Calculated properties

r²SCAN+U run on BaCoO2 (P3121) finished: cell volume per atom = 16.8 Å^3/atom; vs experiment: volume 16.62 Å³/atom (diffraction)
r²SCAN+rVV10 run on Na2SeI6 (R-3) finished: cell volume per atom = 36.1 Å^3/atom
r²SCAN+rVV10 run on Bi2S1.125Se1.875 (No. 1), random substitutional alloy (remark: The cell didn't keep the structure that is given, since its atoms moved up to 1.1 Å from their sites, so its values are those of a distorted form; The semilocal gap was 0.17 eV narrower at other k-points than at the end members' valleys, so the gap is too wide by about that) finished: cell volume per atom = 28.9 Å^3/atom
DFT (r2SCAN) run on LaIn0.875Sc0.125O3 (No. 62), random substitutional alloy finished: cell volume per atom = 14.0 Å^3/atom
DFT (r2SCAN) run on Zr0.25Sc0.75B12 (No. 225), random substitutional alloy finished: cell volume per atom = 7.8 Å^3/atom
DFT (r2SCAN) run on monoclinic C3Ta2Ti2 (No. 12) finished: cell volume per atom = 12.0 Å^3/atom
DFT (r2SCAN) run on TaVC (No. 164), random substitutional alloy finished: cell volume per atom = 12.4 Å^3/atom
DFT (r2SCAN) run on AgIn0.75As0.25Se2 (R-3m), random alloy finished: cell volume per atom = 22.3 Å^3/atom
DFT (r2SCAN) run on Bi6IrO12 (R-3) finished: cell volume per atom = 15.2 Å^3/atom
r²SCAN+rVV10 run on Pb0.743Ba0.257Te (Fm-3m), random alloy finished: cell volume per atom = 36.5 Å^3/atom
r²SCAN+rVV10 run on tetragonal AsRh2Te (No. 99) finished: cell volume per atom = 21.8 Å^3/atom
r²SCAN+rVV10 run on CdGe0.5Si0.5As2 (No. 122), random substitutional alloy finished: cell volume per atom = 24.3 Å^3/atom
DFT (r2SCAN) run on Sc0.233Ca0.767S (No. 225), random substitutional alloy finished: cell volume per atom = 21.6 Å^3/atom
DFT (r2SCAN) run on BaNb0.75Ti0.25O3 (No. 221), random substitutional alloy finished: cell volume per atom = 13.5 Å^3/atom
DFT (r2SCAN) run on Sc0.5La0.5Pd3 (No. 221), random substitutional alloy finished: cell volume per atom = 17.1 Å^3/atom
DFT (r2SCAN) run on α-AgGaO2 (R-3m) finished: cell volume per atom = 12.0 Å^3/atom; vs experiment: AgGaO2 (Pna21): volume 13.59 Å³/atom (293 K, diffraction)